DFT results

Calculations on AlGa4P5 [R3m, #160] with r2SCAN yield a me* of 0.35 mₑ.

With HSE06, we obtain for InAl3As3Bi [Amm2] a formation energy from the elements of -0.4 eV/atom.

Calculations on Pb3MgSe4 [P-43m, #215] with PBEsol (remark: doubtful: the cell is unstable against strain in DFT) yield an elastic modulus C11 of 39.57 GPa, an elastic modulus C12 of 35.03 GPa and an elastic modulus C44 of -9.72 GPa.

With EV93, we obtain for MnFe8Pt2Pd [Amm2] (+2.25% shear strain between [001] and [010]) (remark: not the ground state) a calculated band gap of 0.0 eV.

Calculations on Zn2NiCo11Ru2 [I4/mmm, #139] with PET-OMat-S (machine-learned potential) yield a mean atomic volume of 11 Å3/atom.

With HSE06, we obtain for CoTeBr [P3m1, #156] a calculated band gap of 1.5 eV.

With CHGNet 0.3.0 (machine-learned potential), we obtain for hexagonal-diamond germanium a mean atomic volume of 24 Å3/atom. As measured, Ge (Fd-3m) has a volume of 22.64 Å³/atom (298 K, diffraction).

With r2SCAN, we obtain for Ti2Rh [I4/mmm] (-1.5% uniaxial strain along [001]) a density of states within about 0.2 eV of the Fermi energy of 0.435 states/eV per atom, a mean Fermi velocity ⟨vF⟩ of 4.309 10⁵ m/s, a strain energy of 1.898 meV per atom and a uniaxial tensile stress (negative in compression) of -2.802 GPa.

With PBEsol, we obtain for CaMgYTaO6 [F-43m] a mean atomic volume of 12 Å3/atom.

With PBEsol, we obtain for GaFeMn4 [C2/m, #12] (remark: doubtful) a mean atomic volume of 11 Å3/atom.

Calculations on Lu2TeS [R-3m, #166] with optB88-vdW yield a formation energy from the elements of -1.6 eV/atom.

With PBEsol, we obtain for Pb3SiO [Pm-3m, #221] a density of states within about 0.2 eV of the Fermi energy of 0.222 states/eV per atom.